MnCo3Fe2Ni2 intermetallic (P-4m2) was studied in DFT-r2SCAN (remark: not the ground state), where its theoretical bandgap energy equals 0.00 eV. Ge2SeTe (Pmn21) was studied in r2SCAN+rVV10, where its theoretical bandgap energy equals 0.52 eV. Within MN15, the nickel chloride NiCl2 (P21/c) is found to have a theoretical bandgap energy of 4.70 eV. When NiCl2 (phase not stated) is measured, the band gap is 4.7 eV (charge-transfer gap). Within DFT-HSE06, Ti2Cu3 intermetallic (P4/nmm) (+2.25% [100]/[001] shear strain) is found to have a theoretical bandgap energy of 0.00 eV. Sr2HfSe4 (P21/m) (on the lattice of Ba2HfSe4) was studied in DFT-HSE06, where its theoretical bandgap energy equals 3.13 eV. Within GW (G0W0 from HSE06), the zirconium tin oxide ZrSn2O6 (P-31m) is found to have a theoretical bandgap energy of 5.60 eV. Within DFT-PBEsol, Ag5Cu3 intermetallic (Amm2) ([010] axis strained uniaxially by +1.6%) is found to have a theoretical bandgap energy of 0.00 eV. Within DFT-HSE06, Zr4S6SeTe (P3m1) is found to have a theoretical bandgap energy of 0.00 eV. Mg6MnO8 (Fm-3m) was studied in DFT-HSE06, where its theoretical bandgap energy equals 4.17 eV. Within DFT-HSE06, BeCdZnSe3 (Imm2) is found to have a theoretical bandgap energy of 2.43 eV. Within DFT (LDA), Rb2ZrI3Br3 (R-3m) (at 3 GPa) is found to have a theoretical bandgap energy of 1.47 eV. Ni3AuSn2 (P3m1) was studied in vdW-DF-cx, where its theoretical bandgap energy equals 0.00 eV. the cesium indium zinc selenide CsInZnSe2 (Cmme) was studied in DFT (LDA) (remark: doubtful: the gap is so narrow that the bands may be crossed or inverted), where its theoretical bandgap energy equals 0.03 eV. Within MS-B86bl, FePbTeO6 (P312) is found to have a theoretical bandgap energy of 0.72 eV. Within HSE12s, the platinum vanadium sulfide PtV2S6 (C2/m) (at 1.5 GPa) is found to have a theoretical bandgap energy of 0.00 eV. Within DD-r2SCANH, C20H28Cl2O4 (P21/c) is found to have a theoretical bandgap energy of 6.89 eV. Sr2NiF6 (P-3m1) was studied in DFT-r2SCAN, where its theoretical bandgap energy equals 3.54 eV. Within LDA (VWN), rock-salt GaN is found to have a theoretical bandgap energy of 0.42 eV. In the lab, GaN (wurtzite, P63mc) shows a band gap of 3.4 eV (optical). Within PBEsol+D3(BJ), AsI2 (P-1) is found to have a theoretical bandgap energy of 0.58 eV. W3VCrN5 (R3m) was studied in DFT-HSE06 (remark: not the ground state), where its theoretical bandgap energy equals 0.00 eV. Within PBEsol+U, the magnesium mercury zinc sulfide MgHg2ZnS4 (R3m) is found to have a theoretical bandgap energy of 0.50 eV. Within DFT-PBEsol, TaTi2SiC4 (P3m1) (-4.5% (10-10) biaxial strain) is found to have a theoretical bandgap energy of 0.00 eV. Within DFT-HSE06, CrHg3 intermetallic (I4/mmm) (remark: not the ground state) is found to have a theoretical bandgap energy of 0.00 eV. Within optB88-vdW, the cesium potassium sulfide CsK3S2 (P-4m2) is found to have a theoretical bandgap energy of 1.89 eV.